crystal, symmetry, case, measured, functional, remark, magnetic moment [μB/atom]
MnCoP, P-62m, -, MnCoP (Pnma): saturation moment per atom = 1 μB (approximate), revTPSS, -, 1.03
TiIn₃O₆, R3, -, -, revPBE, -, 0.06
Cr₂SOBr₂, -, 2D sheet, -, LDA, -, 1.00
KRb₃NiHgO₄, Amm2, -, -, PBE+U, -, 0.20
Pt₂Ni₂Pd, Cm, -, -, PBEsol, -, 0.48
Fe3Sn, -, "(0001) film, about 8 Å thick, with Ge for the outermost Sn", -, r2SCAN, -, 1.97
Sr₃Ti₂RuO₉, P-3m1, -, -, PBEsol, -, 0.13
α-NaFeO₂, R-3m, -, "saturation moment per atom = 1.25 μB (in a saturating field, pulsed-field magnetization to 25 T)", r2SCAN, not the ground state, 1.25
MnP-type FeP, -, "(100) surface plane, 10.2 Å slab", -, PBEsol, not the ground state, 0.37
NiFe, -, "(001) film, about 9 Å thick ({10-10} on the underlying hexagonal axes)", -, r2SCAN, -, 1.81
MnPdSi, P-62m, -, -, WC, -, 1.01
cementite (Fe₃C), -, "(100) surface plane, 5.0 Å slab", -, PBE, -, 1.74